With GW (G0W0 from PBE), we obtain for GaYN<sub>2</sub> (space group P3m1) a computed lowest direct band-gap energy E<sub>dir</sub> of 1.701 eV.
With HSEsol, we obtain for Ti<sub>2</sub>N<sub>2</sub>O (space group Cmc2<sub>1</sub>) a computed lowest direct band-gap energy E<sub>dir</sub> of 3.196 eV.
Calculations on ZrSe2 (space group P-3m1) (+1% uniaxial strain along [1-100]) with HSE06 hybrid DFT (remark: doubtful: the step to a band edge, which was taken from another method's bands, may not hold here) yield a computed lowest direct band-gap energy E<sub>dir</sub> of 1.585 eV. Measurements on unstrained ZrSe2 (P-3m1) find a smallest direct gap of 1.61 eV.
With DFT (PBEsol), we obtain for SnGeSi<sub>4</sub>N<sub>8</sub> (space group Pm) (+3% biaxial strain in (001), no Poisson relaxation) a computed lowest direct band-gap energy E<sub>dir</sub> of 2.435 eV.